Simulation summary

With SOGGA, we obtain for Pb2Ga2O5 (Immm) a theoretical smallest direct gap of 1.989 eV.
With HSE, we obtain for In4Al3P4As3 (R3m, no. 160) a theoretical smallest direct gap of 1.569 eV.
Calculations on tetragonal WO3 (P4/ncc) (-0.75% uniaxial strain along [001]) with GGA-PBEsol yield a theoretical smallest direct gap of 0.968 eV. When unstrained WO3 (P21/c) is measured, the smallest direct gap is 3.5 eV (direct optical gap, photoelectrochemical).
Calculations on Na2CrO4 (R-3) (+1% biaxial strain in the (0001) plane) with HSE yield a theoretical smallest direct gap of 4.419 eV.
Calculations on AlGa6As7 (R3m) with HSE yield a theoretical smallest direct gap of 1.454 eV.
With HSE, we obtain for a two-dimensional (2D) nanosheet of YTeCl a theoretical smallest direct gap of 3.182 eV.
With PBE0, we obtain for PdHgF6 (R-3, no. 148) a theoretical smallest direct gap of 4.268 eV.
Calculations on Cs2TeCl4Br2 (I4/mmm) with vdW-DF-cx yield a theoretical smallest direct gap of 2.363 eV.
Calculations on CH7In3O (P-1, no. 2) with DD-r2SCANH yield a theoretical smallest direct gap of 3.069 eV.
With GGA-PBEsol, we obtain for TaO2 (tantalum(IV) oxide) (I41/a, no. 88) (sheared by +1.5% between the [110] and [001] axes) a theoretical smallest direct gap of 0.560 eV. As measured, TaO2 (P42/mnm) has a band gap of 0.3 eV (film, spectroscopic ellipsometry).
Calculations on SrCaY4O8 (Amm2, no. 38) (-2.4% equibiaxial strain in (001)) with DD-r2SCANH yield a theoretical smallest direct gap of 5.623 eV.
With r²SCAN, we obtain for hexagonal SrNiO3 (P63/mmc) a theoretical smallest direct gap of 1.852 eV.
With HSE06+D3(BJ), we obtain for C28H15N5 (P-1, no. 2) (under 2 GPa pressure) (remark: doubtful: the cell isn't fully relaxed) a theoretical smallest direct gap of 0.432 eV.
With GW (G0W0@HSE06), we obtain for Sn2HfF8 (C2/m) (-1.5% biaxial strain in the (001) plane) a theoretical smallest direct gap of 6.898 eV.
With CAM-B3LYP, we obtain for Ag3AsO4 (trisilver arsenate) (R3c, no. 161) (uniaxially strained by +1% along [11-20], zero transverse strain) a theoretical smallest direct gap of 4.641 eV. As measured, unstrained Ag3AsO4 (P-43n) has a band gap of 1.6 eV (powder).
Calculations on a two-dimensional (2D) nanosheet of GaB3N2P2 (uniaxially strained in-plane by -2%, normal to a shortest lattice vector) with GW (G0W0@r2SCAN) (remark: doubtful: the cell may not be fully relaxed) yield a theoretical smallest direct gap of 3.814 eV.
Calculations on Y4C3 (I-43d, no. 220) (under 3 GPa pressure) with mTASK yield a theoretical smallest direct gap of 1.070 eV.
With RS-DDH, we obtain for CClN (I4mm) (at 3 GPa) a theoretical smallest direct gap of 8.163 eV.
With GGA-PBEsol, we obtain for Ga6AsP5 (C222, no. 21) (+0.8% [010] uniaxial strain) a theoretical smallest direct gap of 1.370 eV.
With HSE, we obtain for Ba3Te2O9 (R-3m) a theoretical smallest direct gap of 1.591 eV, a shear modulus (Hill average) of 56.51 GPa, a Young's modulus (Hill average) of 142.3 GPa, an elastic constant C11 of 206.6 GPa, an elastic constant C12 of 62.60 GPa and an elastic constant C13 of 52.88 GPa.
Calculations on wurtzite magnesium telluride (sheared by +5.4% between the [1-100] and [11-20] axes) with HSE03 yield a theoretical smallest direct gap of 2.990 eV and a hole mass (harmonic mean over directions) of 0.538 m_e. In the lab, unstrained MgTe (β, wurtzite, P63mc) shows a band gap of 3.49 eV (direct).
With HSE06+D3, we obtain for PbZnTe2 (R3m) (-2% biaxial strain in the (0001) plane) a theoretical smallest direct gap of 1.371 eV, an energy relative to the unstrained cell of 6.250 meV/atom and a mean in-plane stress, positive in tension of -1.434 GPa.
With evGW0@PBEsol, we obtain for HfSn2PtS8 (P3m1) (+2.4% biaxial strain in the (0001) plane) a theoretical smallest direct gap of 2.118 eV and a median energy of the optical transitions of 5.266 eV.
Calculations on 2H-YCuO2 (P63/mmc, no. 194) (-1.5% equibiaxial strain in (0001)) with r2SCANh yield a theoretical smallest direct gap of 3.857 eV and a median energy of the optical transitions of 8.074 eV.
Calculations on CsRb3P2Br10 (Pmm2) (at 1.5 GPa) with HSE yield a theoretical smallest direct gap of 3.304 eV and a hole mass (harmonic mean over directions) of 1.467 m_e.
With GW (G0W0@r2SCAN), we obtain for C10H5Cl2NO2 (P-1, no. 2) (under 3 GPa pressure) a theoretical smallest direct gap of 4.670 eV.
With DD-r2SCANH, we obtain for C2H12Ga2N2 (P21/c, no. 14) (sheared by +1.5% between the [001] and [010] axes) a theoretical smallest direct gap of 7.864 eV.
With HSE, we obtain for CdAl2O4 (cadmium aluminum oxide) (P21/m, no. 11) (-1% equibiaxial strain in (001)) a theoretical smallest direct gap of 4.166 eV.
With PBE0, we obtain for Cu2HgTiS4 (I-42m) (+1.5% uniaxial strain along [100]) a theoretical smallest direct gap of 2.161 eV.
With LDA, we obtain for C6H12N2PdS4 (P-1, no. 2) a theoretical smallest direct gap of 2.248 eV.
With MS2, we obtain for hexagonal germanium(IV) oxide (-1% [0001] uniaxial strain) a theoretical smallest direct gap of 4.078 eV. In experiments on unstrained GeO2 (hexagonal, quartz type, P3121), the band gap is 6.6 eV.
With HSE, we obtain for zinc-blende cadmium(II) selenide (+2.25% [111] uniaxial strain) a theoretical smallest direct gap of 1.416 eV, a hole mass (harmonic mean over directions) of 0.269 m_e, an energy relative to the unstrained cell of 2.738 meV/atom and a uniaxial stress, positive in tension of 1.421 GPa. In the lab, unstrained CdSe (P63mc) shows a hole mass of 0.6 m_e (density-of-states). In the lab, unstrained CdSe (sphalerite, F-43m) shows a band gap of 1.7 eV (300 K, direct).